Computed values

[PBE] hexagonal MoWTaAs₃ in P6̄m2, using the TaWMoP₃ cell parameters: DOS near EF (about ±0.4 eV) = 0.402 states/eV per atom
[PBE] zinc-blende MgSe in F-43m: theoretical bandgap = 2.53 eV; vs experiment: band gap = 4.0 eV (zincblende)
[GFN1-xTB (tight binding)] PbSi5N8 in Pm (remark: without LO-TO splitting): ω_max(Γ) = 969 cm-1
[PBEsol] hexagonal AlTa₆SiC₄ in P6̄m2: D_calc = 12.78 g/cm3, average nearest-neighbor distance ⟨dNN⟩ = 2.279 Å, lattice parameter along the a axis = 3.094 Å, c-axis lattice parameter = 18.63 Å, average Ta-site bond length (first coordination sphere) = 2.194 Å
[PBE] tetragonal Zr₂TiHfO₈ in I4̄2m, biaxially strained by -1.5% in the (110) plane (remark: without LO-TO splitting): ω_max(Γ) = 727 cm-1
[PBE] fluorite SiO₂: formation energy = -1.47 eV atom⁻¹; vs experiment: SiO2 (alpha quartz, P3121): formation enthalpy = -910.94 kJ/mol
[PBE] tetragonal PbNi₂LaSi in I4mm: D_calc = 8.370 g/cm3, average nearest-neighbor distance ⟨dNN⟩ = 2.536 Å, lattice parameter along the a axis = 4.299 Å, c-axis lattice parameter = 10.55 Å, mean Pb-site bond distance (CN = 5) = 2.688 Å
[LDA] monoclinic Pb₃GeTe₄ in Cm, 3 GPa: conduction-band effective mass = 0.24 m_e
[PBE] trigonal Sc₂YLaO₆ in P3̄m1, biaxially strained by +2% in the (101̄0) plane: c-axis lattice parameter = 12.65 Å, D_calc = 4.638 g/cm3, average nearest-neighbor distance ⟨dNN⟩ = 2.141 Å, distance from lanthanum to the closest atom in its first coordination shell = 2.404 Å, d_max from La to its first coordination shell = 2.425 Å, perpendicular strain ε⊥ along the (101̄0) normal = -1.934 %
[rigid-ion Morse (force field)] cubic Cu₂O in Pn3̄m, biaxially strained by +1.2% in the (111) plane: V/N = 13.1 A^3/atom; vs experiment: unstrained Cu2O (Pn-3m): volume = 12.96 Å³/atom (diffraction)
[PBE] trigonal NiCrTe₂ in P3̄m1, -3% uniaxial strain parallel to [112̄0]: net magnetization = 0.65 Bohr magnetons per atom
[MACE-MPA-0 (machine-learned potential)] orthorhombic NaGe₂N₃ in Cmc2₁, -1.5% uniaxial strain parallel to [010]: V/N = 12.5 A^3/atom
[PBEsol] BaSrHf2O6 in P4/mmm: V/N = 14.0 A^3/atom
[PBE] hexagonal AlHf₆SiC₄ in P6̄m2 (remark: doubtful: it includes the strain energy of another functional's geometry): formation energy = -0.95 eV atom⁻¹
[PET-MAD-S 1.6 (machine-learned potential)] monoclinic SnGe₃Si₂N₈ in C2: bulk modulus = 213 GPa
[PBEsol] Ta3WC4 in R-3m, +1% uniaxial strain along [0001]: V/N = 10.8 A^3/atom
[PBE] hexagonal Zn₂SSe in P6₃mc: lattice parameter along the a axis = 3.950 Å, c-axis lattice parameter = 12.95 Å, D_calc = 4.591 g/cm3, average nearest-neighbor distance ⟨dNN⟩ = 2.388 Å
[PET-OMat-S (machine-learned potential)] cubic Si₅C₃ in P4̄3m, biaxially strained by -3% in the (001) plane: V/N = 12.2 A^3/atom
[MACE-MPA-0 (machine-learned potential)] tetragonal MgSrSe₂ in P4/mmm: V/N = 26.9 A^3/atom
[r2SCAN+rVV10] orthorhombic CuY₂CsS₄ in Cmcm: conduction-band effective mass = 0.64 m_e
[PBEsol] rhombohedral NaHF₂ in R3̄m, -2.4% uniaxial strain parallel to [0001]: lattice parameter along the a axis = 3.527 Å, c-axis lattice parameter = 13.44 Å, D_calc = 2.133 g/cm3, average nearest-neighbor distance ⟨dNN⟩ = 1.434 Å, distance from sodium to the closest atom in its first coordination shell = 2.314 Å, d_max from Na to its first coordination shell = 2.314 Å; vs experiment: unstrained NaHF2 (CsCl2I type, R-3m): a = 3.468, c = 13.76 Å (298 K); unstrained NaHF2 (R-3m): density = 2.14 g/cm³
[vdW-DF2] orthorhombic Bi₄O₄Cl₃Br in Amm2 (remark: doubtful: it includes the strain energy of another functional's geometry): formation energy = -1.31 eV atom⁻¹
[PBE0] tetragonal GaSe in I4/mcm (remark: doubtful): theoretical bandgap = 1.24 eV; vs experiment: GaSe (phase not stated): band gap = 2.0 eV (approximate value)
[PBEsol] rhombohedral Al₅PAs₄ in R3m, biaxially strained by +1% in the (0001) plane: theoretical bandgap = 1.28 eV